{"compound": "BeBF5", "space_group": "Pnma", "method": "r2SCAN meta-GGA", "cell volume per atom [Å³ per atom]": 10.9}
{"compound": "palladium diarsenide", "space_group": "Pa-3", "method": "the RPA on formation and cohesion (on PBEsol's orbitals)", "remark": "from grey As", "formation energy E_f at the RPA level [eV atom⁻¹]": -0.36}
{"compound": "AuIn3Bi", "space_group": "P4/nmm", "method": "r2SCAN meta-GGA", "net magnetization [μB/atom]": 0.00}
{"compound": "V-Os compound V2Os", "space_group": "I4/mmm", "method": "r2SCAN+rVV10", "cell volume per atom [Å³ per atom]": 13.2}
{"compound": "barium vanadium nitride (Ba3VN3)", "space_group": "P63/m", "method": "r2SCAN meta-GGA", "mass per unit volume [g/cm3]": 4.87, "signed distance to the hull of all other phases (positive above) [meV/atom]": 96, "cohesive energy (E_coh) [eV atom⁻¹]": 4.61, "Fermi-level density of states [per eV per atom]": 0.21}
{"compound": "Ce4Ni15Al5", "space_group": "Amm2", "method": "r2SCAN meta-GGA", "remark": "the magnetic order is undecided", "net magnetization [μB/atom]": 0.02}
{"compound": "vacancy-ordered double perovskite rubidium hexachlorostannate", "space_group": "Fm-3m", "method": "HSE06 hybrid DFT", "theoretical smallest direct gap [eV]": 3.89, "observed": "optical gap 4.42 eV (powder, diffuse reflectance)"}
{"compound": "ordered MgSe0.5S0.5", "space_group": "R-3m", "method": "HSEsol", "theoretical smallest direct gap [eV]": 3.73, "mass per unit volume [g/cm3]": 3.57, "signed distance to the hull of all other phases (positive above) [meV/atom]": 12}
{"compound": "Lu-Zr-Hg-Ga compound LuZrHgGa2", "space_group": "Pmc21", "method": "r2SCAN meta-GGA", "shear modulus G [GPa]": 54, "E [GPa]": 136}
{"compound": "LiZn2InSe4", "space_group": "Pmn21", "method": "G0W0 from r2SCAN", "theoretical direct–fundamental quasiparticle gap difference (G₀W₀, electron–hole interaction neglected) [eV]": 0.00}
{"compound": "CuSr2O2Br", "space_group": "R-3m", "method": "HSE06 hybrid DFT", "theoretical smallest direct gap [eV]": 4.23}
{"compound": "Mg5B6O14", "space_group": "P-1", "method": "PBE0", "cell volume per atom [Å³ per atom]": 9.8}
{"compound": "marcasite-type FeP2", "space_group": "Pnnm", "method": "DFT (PBE)", "compression modulus [GPa]": 181}
{"compound": "barium copper fluoride (BaCu2F6)", "space_group": "I422", "method": "HSE06 hybrid DFT", "largest atomic magnetic moment [Bohr magnetons]": 0.81, "magnetic polarization J [T]": 0.00, "energy by which FM order is favored over the best competing order [meV per magnetic atom]": -29}
{"compound": "SnGeSi2S8", "space_group": "P-4", "method": "HSE06 hybrid DFT", "theoretical band-gap energy [eV]": 3.36}
{"compound": "MnN2H4", "space_group": "C2/m", "method": "r2SCAN meta-GGA", "formation enthalpy [eV atom⁻¹]": -0.36}
{"compound": "CaLiC2N", "space_group": "C2/m", "method": "DFT (PBEsol)", "formation enthalpy [eV atom⁻¹]": -0.45}
{"compound": "spinel cobalt rhodite", "method": "PBEsol+DMFT at 600 K, paramagnetic", "largest DMFT instantaneous on-site magnetic moment (z component) [Bohr magnetons]": 2.89, "maximum persistent local moment μ_loc (one Cartesian component, paramagnetic DMFT) [Bohr magnetons]": 2.9, "DMFT band gap in the paramagnetic phase [eV]": 2.0}
{"compound": "cesium silver phosphide (Cs3Ag3P2)", "space_group": "R-3m", "method": "DFT (PBE)", "theoretical smallest direct gap [eV]": 1.51}
{"compound": "K3CrO4", "space_group": "Pnma", "method": "r2SCAN+U", "remark": "the magnetic order is undecided", "largest atomic magnetic moment [Bohr magnetons]": 0.77, "magnetic polarization J [T]": 0.00, "energy by which FM order is favored over the best competing order [meV per magnetic atom]": 0.0}
{"compound": "Ba5Tl2Pb", "space_group": "I4/mcm", "method": "r2SCAN+rVV10", "mass per unit volume [g/cm3]": 6.20, "cohesive energy (E_coh) [eV atom⁻¹]": 2.90, "Fermi-level density of states [per eV per atom]": 0.582}
{"compound": "sodium manganese niobium oxide (NaMn3Nb4O12)", "space_group": "Im-3", "method": "PBE+U", "theoretical band-gap energy [eV]": 0.00}
{"compound": "LuIr2", "space_group": "P63/mmc", "method": "DFT (PBE)", "mass per unit volume [g/cm3]": 17.58, "signed distance to the hull of all other phases (positive above) [meV/atom]": -136, "cohesive energy (E_coh) [eV atom⁻¹]": 7.09, "Fermi-level density of states [per eV per atom]": 0.34}
{"compound": "Hf3Ti2Pt3C", "space_group": "P63/mcm", "method": "r2SCAN meta-GGA", "net magnetization [μB/atom]": 0.00}
{"compound": "Ti-Os-Cu compound Ti2OsCu2", "space_group": "I4/mmm", "method": "DFT (PBE)", "cell volume per atom [Å³ per atom]": 14.0}
{"compound": "calcium magnesium bromide (Ca2MgBr6)", "space_group": "P-31m", "method": "r2SCAN+rVV10", "net magnetization [μB/atom]": 0.00}
{"compound": "K2Fe3O6", "space_group": "C2/m", "method": "r2SCAN+U", "cell volume per atom [Å³ per atom]": 13.2}
{"compound": "cesium mercury arsenide (Cs4HgAs2)", "space_group": "R-3m", "method": "DFT (PBE)", "cell volume per atom [Å³ per atom]": 49.5}
{"compound": "potassium lutetium mercury telluride (KLuHgTe3)", "space_group": "Cmcm", "method": "PBE0", "PBE0 band gap [eV]": 2.23}
{"compound": "NiTm2SiO6", "space_group": "P21/c", "method": "DFT (PBE)", "compression modulus [GPa]": 192}
{"compound": "potassium lithium aluminum selenide (KLiAl2Se4)", "space_group": "I-4", "method": "HSEsol", "net magnetization [μB/atom]": 0.00}
{"compound": "ScTi4C5", "space_group": "I4/m", "method": "DFT (PBE)", "net magnetization [μB/atom]": 0.00}